Simulation summary

r²SCAN run on cubic PbTiO3 [Pm-3m], started as Pmmm finished: computed band gap = 1.92 eV
HSE06@PBE run on aluminum trichloride [No. 12], under 1 GPa finished: computed band gap = 6.48 eV
GW (G0W0@LDA) run on YNbO4 [P-4m2], at 16 GPa finished: computed band gap = 2.85 eV [experimental value: YNbO4 (C2/c) at ambient pressure: band gap = 4.4 eV (transmittance)]
r²SCAN run on Li2ZrMoO6 [No. 146] finished: computed band gap = 2.95 eV
LDA run on InS [C2/m] finished: computed band gap = 0.63 eV [experimental value: InS (β, orthorhombic, Pnnm): band gap = 2.07 eV (indirect)]
LDA run on CdZnS2 [No. 156] finished: computed band gap = 1.45 eV
LDA run on Mn2Fe3Ni7 [No. 69], (001) in-plane biaxial strain of +1%, no out-of-plane cell relaxation finished: computed band gap = 0.00 eV
PBE run on Ni3HgC [No. 221] finished: computed band gap = 0.00 eV
GW (G0W0@PBE) run on Al2Se2ClBr [No. 25], +1.2% biaxial strain parallel to (001) finished: computed band gap = 2.58 eV
PBEsol run on Ir2PtNiAl4 [Pm], on the lattice of Ir2PtNiSi4 finished: computed band gap = 0.00 eV
SCAN run on rock-salt sodium fluoride, (111) in-plane biaxial strain of +1.5%, no out-of-plane cell relaxation finished: computed band gap = 6.86 eV [experimental value: unstrained NaF (NaCl structure, Fm-3m): band gap = 11.6 eV]
HSE06@PBE run on InGaSSe [No. 187], -1.5% biaxial strain parallel to (0001) finished: computed band gap = 1.61 eV
PBE run on ScInN2 [R-3m], -2.4% biaxial strain in the (0001) plane finished: computed band gap = 1.66 eV
PBEsol run on epsilon-Au3In, +2.4% [100] uniaxial strain, lateral dimensions fixed finished: computed band gap = 0.00 eV
HSE06 run on tetragonal SiS2 [I-42d] finished: computed band gap = 3.90 eV
PBEsol run on IrRuCl6, atomically thin sheet, -1% uniaxial strain along the shortest lattice vector finished: computed band gap = 0.00 eV
revPBE run on Li5Bi [R32] finished: computed band gap = 0.00 eV
optB88-vdW run on Hg2STe [No. 160], ε_[11-20] = -0.75%, uniaxial finished: computed band gap = 0.00 eV
HSE06 run on LiNa2SbI6 [No. 83], same cell size and shape as LiAg2SbI6 finished: computed band gap = 0.47 eV
PBE run on BaSr2MgGe2O8 [No. 164], (0001) in-plane biaxial strain of -4.5%, no out-of-plane cell relaxation finished: computed band gap = 4.02 eV
LDA run on Li2IrOsO6 [R-3], -3% biaxial strain in the (0001) plane finished: computed band gap = 0.00 eV
HSE06@PBE run on Cs2ClBr [C2/m], +0.8% biaxial strain in the (001) plane finished: computed band gap = 5.53 eV
LDA run on cassiterite (tin(IV) oxide), (110) in-plane biaxial strain of +1.5%, no out-of-plane cell relaxation finished: computed band gap = 0.58 eV [experimental value: unstrained SnO2 (rutile, P42/mnm): band gap = 3.7 eV]
HSE06 run on In3GaSe3S [P3m1], +1% biaxial strain in the (0001) plane finished: computed band gap = 1.04 eV
PBE run on Pb6SnS7 [No. 166] finished: computed band gap = 0.32 eV
PBEsol run on PdAl [No. 166], same cell size and shape as AuAl finished: computed band gap = 0.00 eV
PBEsol run on Sr2MgWO6 [I4/m] finished: computed band gap = 3.04 eV [experimental value: optical gap = 3.6 eV (onset of absorption, approximate)]
PBE run on wurtzite aluminium arsenide, ε_[11-20] = -3.6%, uniaxial finished: computed band gap = 1.38 eV [experimental value: unstrained AlAs (phase not stated): band gap = 2.24 eV (4 K)]
WC run on BiInTe3, atomically thin sheet finished: computed band gap = 0.42 eV
HSEsol run on Mg6SSe5 [No. 156] finished: computed band gap = 3.62 eV
revPBE+D3(BJ) run on Cs2LiInI6 [No. 123] finished: computed band gap = 0.00 eV
GW (G0W0@PBE) run on w-BN [P63mc], -1.5% uniaxial strain along [0001] finished: computed band gap = 6.77 eV [experimental value: unstrained BN (hexagonal, P63/mmc): band gap = 6.0 eV (direct)]